crystal	symmetry	system	measured	method	volume [Å^3/atom]
ZnHfN2	I-42d, #122	-	-	GGA-PBEsol	13.3
MgYScAl	F-43m, #216	-	-	rSCAN	22.8
Mg5SeTe4	I-4m2	-	-	PBEsol+D3(BJ)	31.3
NaAuZn2Sn	I4mm	-	-	r2SCAN+SOC	20.6
CdHgZn2Te2Se2	Cm	-	-	PET-OMat-S (machine-learned potential)	29.9
BaCdSn	Cmcm, #63	-	-	GGA-PBEsol	32.7
AuAg5	P-62m, #189	-	-	r²SCAN	17.4
GaAl3N2As2	P3m1	-	-	GGA-PBEsol	16.2
Cu3Te2	P-3m1, #164	-	-	HISS	19.9
In2BNP2	Cm	-1.5% uniaxial strain along [001]	-	MACE-MPA-0 (machine-learned potential)	17.3
Mg4CdO5	C2/m	-	-	r²SCAN	10.1
NaS	P-1	-	NaS (R-3m): volume = 26.23 Å³/atom (diffraction)	AM05	25.3
Sr3GeO	Imma, #74	-	Sr3GeO (Pnma): volume = 25.73 Å³/atom (diffraction)	r2SCAN+D3(BJ)	25.3
Nb2Pb	I4/mmm	-	-	GGA-PBEsol	19.4
FrCs4HBr4	I4/m, #87	+3% uniaxial strain parallel to [100]	-	r²SCAN	47.6
Ca5B3O9F	Cm, #8	-1.5% uniaxial strain parallel to [010]	unstrained Ca5B3O9F (Cm): volume = 12.59 Å³/atom (diffraction)	GGA-PBEsol	12.3